Crystal & Symmetry & Case & Method & Remark & Result & lab value \\
\hline
anatase TiO2 & I41/amd & - & PET-OMAD-S (machine-learned potential) & - & mean lattice thermal conductivity at 300 K 8.259 W/(m K); lattice thermal conductivity across the c axis at 300 K 9.884 W/(m K); lattice thermal conductivity along the c axis at 300 K 5.008 W/(m K); mean lattice thermal conductivity at 300 K with a single isotope of each element 8.279 W/(m K) & TiO2 (I41/amd): thermal conductivity 13.9 W/(m K) (film, 345 nm, in the basal plane, 295 K, beam-offset time-domain thermoreflectance), thermal conductivity 4.3 W/(m K) (film, 345 nm, along c, 295 K, time-domain thermoreflectance); TiO2 (anatase, I41/amd): thermal conductivity 5.7 W/(m K) (300 nm polycrystalline sputtered film, through-thickness, electrical conductivity below 3 S/m, pulsed light heating thermoreflectance) \\
SrMg5 & F-43m & - & DFT (r2SCAN) & - & formation energy -0.01 eV/atom & - \\
Mo1 Pt2 Se8 Sn1 & P2/m & - & optB88-vdW & - & volume 23.3 Å³/atom & - \\
Cd3 Se3 Te1 Zn1 & Cm & ε_[100] = -1.5%, uniaxial & hybrid DFT (HSE06) & - & volume 28.8 Å³/atom & - \\
Pt3S & Cmcm & - & WC & - & calculated band gap 0.00 eV & - \\
O6 Sb1 Sn1 Ta1 & C2 & - & MACE-MPA-0 (machine-learned potential) & - & formation energy -2.11 eV/atom & - \\
Hf1 O8 Ti1 Zr2 & C222 & - & hybrid DFT (HSE06) & - & calculated band gap 4.62 eV & - \\
Bi2 O6 Sr1 Zr1 & R3 & pressurized to 8 GPa & DFT (r2SCAN) & - & calculated smallest direct gap 3.504 eV & - \\
Al4 In2 N3 Sb3 & P3m1 & - & DFT (LDA) & doubtful: it includes the strain energy of another functional's geometry & formation energy -0.08 eV/atom & - \\
rhombohedral MoS$_{2}$ & - & - & r2SCAN+rVV10 & without LO-TO splitting & highest zone-center phonon 469 cm-1 & MoS2 (P63/mmc): highest zone-centre phonon 470 cm⁻¹ (300 K, infrared reflectivity) \\
Al3 Gd1 In1 & I4mm & - & hybrid DFT (HSE06) & not the ground state & elastic constant C44 -36.50 GPa; largest spin moment on one atom 7.255 μB & - \\
Al1 As3 Ga3 Sb1 & R3m & - & PET-OMat-S (machine-learned potential) & - & formation energy -0.29 eV/atom & - \\
Ga1 In1 Mg4 N8 Sb2 & Pm & - & DFT (r2SCAN) & - & density 4.944 g/cm³; mean distance to the nearest neighbour 2.014 Å; lattice constant a 5.408 Å; lattice constant b 6.697 Å; lattice constant c 5.911 Å; β of the conventional cell 90.05 ° & - \\
In2PdNi & P4/mmm & on the lattice of Mg2PdNi & PET-OMat-S (machine-learned potential) & - & lowest optical phonon at the zone centre (negative if imaginary) 87.28 cm⁻¹ & - \\
Cd3 Pb2 S1 Te4 & R3m & - & DFT (r2SCAN) & - & volume 37.1 Å³/atom & - \\
In1 Pd1 & R-3m & - & PET-OMAD-S (machine-learned potential) & - & longitudinal speed of sound in a polycrystal 4.029 km/s; transverse speed of sound in a polycrystal 1.825 km/s; elastic Debye temperature 237.6 K & - \\
GdTaO4 & P2/c & +4.5% shear strain between [010] and [100] & M06-SX & - & largest spin moment on one atom 6.889 μB & - \\
Ag1 Mg1 Sc4 & P4/mmm & - & DFT (PBEsol) & doubtful & resistivity at 300 K 95.4 μΩ cm & - \\
MAX-phase Ta$_{2}$GaC & - & +2.4% equibiaxial strain in (0001) & DFT (r2SCAN) & - & lattice constant a 3.181 Å; lattice constant c 13.23 Å; density 12.70 g/cm³; mean distance to the nearest neighbour 2.344 Å; shortest distance from Ta to its first shell of neighbours 2.192 Å; longest distance from Ta to its first shell of neighbours 2.192 Å & unstrained Ta2GaC (MAX phase, P63/mmc): a = 3.1, c = 13.57 Å; unstrained Ta2GaC (P63/mmc): density 13.01 g/cm³ (X-ray diffraction) \\
Al3 In1 Sb4 & Pmm2 & ε_[100] = -0.8%, uniaxial & DFT (PBEsol) & - & energy relative to the unstrained cell 0.443 meV/atom; uniaxial stress, positive in tension -0.586 GPa & - \\
Hf2GaO & Cm & - & DFT (LDA) & - & density of states within about 0.4 eV of the Fermi level 0.661 states/eV per atom & - \\
KLi2P & R-3m & - & DFT (PBEsol) & - & bulk modulus 24 GPa & - \\
Al2 Se1 Te3 Tl2 & P3m1 & - & hybrid DFT (HSE06) & - & calculated band gap 0.21 eV & - \\
Cs1 H4 K3 & I4/mmm & pressurized to 3 GPa & DFT (r2SCAN) & - & change in volume -15.60 % & - \\
Al1 B1 N2 & P3m1 & pressurized to 2 GPa & hybrid DFT (HSE06) & - & calculated band gap 5.64 eV & - \\
Ga5 P3 Sb2 & I-4m2 & - & DFT (PBEsol) & doubtful: the gap is so narrow that the bands may be inverted & electron effective mass 0.05 m_e & - \\
Ge2 Mo1 Ti2 & C2/m & - & hybrid DFT (HSE06) & without LO-TO splitting & highest zone-center phonon 315 cm-1 & - \\
Ag2 Be1 S4 Si1 & I-4 & - & PET-OMat-S (machine-learned potential) & - & shear modulus (Hill average) 23.18 GPa; Young's modulus (Hill average) 62.48 GPa; elastic constant C11 97.45 GPa; elastic constant C12 59.58 GPa; elastic constant C13 55.83 GPa; elastic constant C33 81.37 GPa & - \\
Ag1 Cu1 Ga2 Pt4 & Cmmm & - & rev-vdW-DF2 & - & calculated band gap 0.00 eV & - \\
Bi2 La1 Mg1 Ni2 & P-3m1 & - & DFT (PBEsol) & - & density of states within about 0.2 eV of the Fermi level 0.573 states/eV per atom & - \\
Bi1 Fe2 O8 Sb1 & Immm & - & r2SCAN+SOC & - & largest spin moment on one atom 4.120 μB; largest orbital moment on one atom, in size 0.014 μB & - \\
Cu6 Ta1 V1 Zn4 & I4/mmm & - & DFT (LDA) & - & calculated band gap 0.00 eV & - \\